Ge$_3$Si$_3$N$_8$ [P$\bar{6}$] | LDA (remark: doubtful) | hole mass (harmonic mean over directions): 4.737 m_e
beta-SnS, -1.5% (100) biaxial strain | PBEsol | calculated band gap: 0.00 eV [measured: unstrained SnS (alpha-SnS, orthorhombic Pnma): band gap = 1.05 eV]
Mg$_5$S$_3$Se$_2$ [R3m] | r²SCAN | calculated band gap: 3.48 eV
Sr$_3$Hf$_2$ZrO$_9$ [P4/mmm] | PBEsol | calculated band gap: 3.37 eV
GeSi4C [Imm2] | PET-MAD-S 1.6 (machine-learned potential) | formation energy: 0.25 eV per atom
As$_2$P$_5$Cl$_3$ [Cm] | LDA | density of states within about 0.2 eV of the Fermi level: 0.237 states/eV per atom
PtPdSi2 [P21/m] | PBEsol | volume: 14.7 Å³ per atom
TiSiC$_2$ [P3m1], -2.4% uniaxial strain parallel to [1$\bar{1}$00] | r²SCAN (remark: doubtful: it includes the strain energy of another functional's geometry) | energy relative to the unstrained cell: 4.887 meV/atom
Pb$_2$AlNbO$_6$ [Pmm2], -1.5% (001) biaxial strain | LDA | volume: 11.7 Å³ per atom
AlB$_2$N$_3$ [Cmc2$_1$], -0.8% (010) biaxial strain | MACE-MPA-0 (machine-learned potential) | volume: 7.3 Å³ per atom
NaMgSb [P4/nmm] | PBEsol | volume: 27.0 Å³ per atom [measured: volume = 27.57 Å³/atom (diffraction)]
BiSbSeTe$_2$ [P2$_1$/m], -1.2% uniaxial strain parallel to [100] | PBE+D3(BJ) | lattice constant a: 7.268 Å | lattice constant b: 4.257 Å | lattice constant c: 10.17 Å | density: 7.209 g/cm³ | mean distance to the nearest neighbour: 2.985 Å | shortest distance from Te to its first shell of neighbours: 2.944 Å
Ni$_3$Zn$_3$In$_2$ [Pmm2] | MACE-MPA-0 (machine-learned potential) | formation energy: -0.05 eV per atom
Zr$_3$Co$_3$Ge$_2$Si [P$\bar{6}$] | MACE-MPA-0 (machine-learned potential) | volume: 15.4 Å³ per atom
BSb [P6$_3$mc] | PBE | shear modulus (Hill average): 85.89 GPa | Young's modulus (Hill average): 199.8 GPa | elastic constant C11: 225.3 GPa | elastic constant C12: 45.81 GPa | elastic constant C13: 23.38 GPa
Mg$_5$HgO$_6$ [C2/m] | PBE | formation energy: -2.20 eV per atom